{"compound": "Zn₂SeTe", "space_group": "P3m1", "method": "GGA-PBE", "m_e* [m_0]": 0.08}
{"compound": "CdZn₃O₄", "space_group": "P1", "method": "HSE06@PBE", "computed E_gap [eV]": 1.96, "experimental value": "CdZn3O4 (alloy, P63mc): band gap = 2.46 eV (film, near-band-edge luminescence)"}
{"compound": "CuGaBr₄", "space_group": "P2/m", "method": "PBE+D3(BJ)", "ΔE_f [eV atom⁻¹]": -0.75}
{"compound": "Bi₂Se₂Te", "system": "2D form, -1% biaxial strain in its plane", "method": "GGA-PBE", "CBM depth below vacuum [eV]": 4.74}
{"compound": "MoReSe₄", "space_group": "P6̄m2", "system": "on the lattice of MoReS4", "method": "revPBE", "DOS near E_F (about ±0.2 eV) [states/eV per atom]": 0.450}
{"compound": "DyFe₈NiSi₂", "space_group": "I4₁/amd", "method": "GGA-PBE", "ΔE_f [eV atom⁻¹]": -0.26}
{"compound": "tetragonal Mo₂B", "space_group": "I4/mcm", "method": "SevenNet-l3i5 (machine-learned potential)", "atomic volume [A^3/atom]": 12.3, "experimental value": "volume = 12.15 Å³/atom (diffraction)"}
{"compound": "Ta₂VO₆", "space_group": "Cmmm", "method": "PET-OMat-S (machine-learned potential)", "atomic volume [A^3/atom]": 12.0, "experimental value": "Ta2VO6 (P42/mnm): volume = 11.05 Å³/atom (diffraction)"}
{"compound": "WReS₂Se₂", "space_group": "P6̄m2", "method": "GGA-PBE", "remark": "doubtful: it includes the strain energy of another functional's geometry", "ΔE_f [eV atom⁻¹]": -0.41}
{"compound": "NaZrS₂", "space_group": "R3m", "method": "GGA-PBE", "lowest zone-centre optic mode frequency (negative when imaginary) [cm-1]": 122.6}
{"compound": "Ba₂LaNbO₆", "space_group": "C2/m", "system": "-2.4% biaxial strain in the (010) plane", "method": "GGA-PBEsol", "atomic volume [A^3/atom]": 15.4, "experimental value": "unstrained Ba2LaNbO6 (C2/m): volume = 15.61 Å³/atom (300 K, diffraction)"}
{"compound": "Cr₃RuAs₄", "space_group": "P2/m", "method": "r²SCAN", "DOS near E_F (about ±0.2 eV) [states/eV per atom]": 0.437, "spin polarisation of the electronic states near the Fermi level [%]": 40.40, "highest spin moment of any atom [Bohr magnetons]": 2.815}